Calculated properties

## ordered InAl0.5Ga0.5O3 [R3]
r2SCAN meta-GGA results
electron band mass: 0.25 m0

## ordered GaTe0.5Se0.5 [P-3m1]
optB86b-vdW results
remark: doubtful
electron band mass: 0.07 m0

## Ca2ScVO6 [I4/m]
LAK results
electron band mass: 1.16 m0

## 1T-SnS2
PBEsol+D3(BJ) results
electron band mass: 0.37 m0

## 1T-HfSe2, nanosheet, 1-layer
rev-vdW-DF2 results
electron band mass: 0.31 m0

## Hf2AsO2Br [P21]
DFT (PBE) results
electron band mass: 0.88 m0

## ZrSi2O6 [C222]
DFT (PBEsol) results
electron band mass: 0.62 m0

## ZnCd3S3Se [Amm2]
r2SCAN meta-GGA results
electron band mass: 0.14 m0

## ordered Sn0.5Ge0.5TiO4 [Pmmm]
DFT (PBEsol) results
electron band mass: 0.52 m0

## TiSiCO6 [P2]
DFT (PBEsol) results
remark: doubtful
electron band mass: 2.48 m0

## indium bromide InBr [Cmcm], nanosheet, N = 2 layers
DFT-LDA results
electron band mass: 0.21 m0

## antiferrodistortive TiSrO3
DFT-LDA results
electron band mass: 0.58 m0
observed: electron mass 1.5 m_e (single crystal, quantum oscillations)

## TiZrHfGeO8 [I-4]
DFT (PBE) results
electron band mass: 2.43 m0

## ZrNCl [R-3m], sheet, 2 layers
r2SCAN meta-GGA results
electron band mass: 0.54 m0

## TiGeAs2O [P21]
DFT (PBE) results
electron band mass: 0.97 m0

## ordered Hf0.75Zr0.25O2 [P21]
DFT (PBE) results
electron band mass: 1.35 m0

## Hf3S5Se [R3], nanosheet, N = 2 layers
r2SCAN meta-GGA results
electron band mass: 0.45 m0

## ScIn2Cu3O6 [C2/m]
r2SCAN meta-GGA results
electron band mass: 0.62 m0

## ordered InSe0.5S0.5 [R3m]
LDA (VWN) results
electron band mass: 0.09 m0

## Sc3AlGaN5 [Cmcm]
DFT (PBE) results
electron band mass: 0.25 m0

## Cd2Bi2S4IBr [Cm]
DFT (PBEsol) results
electron band mass: 0.30 m0

## TaScSrBaO6 [F-43m]
r2SCAN meta-GGA results
electron band mass: 0.58 m0

## ZnSiN2 [R3m]
DFT (PBE) results
electron band mass: 0.22 m0

## Nb2SeS3Br4 [Cm]
SCAN results
electron band mass: 1.30 m0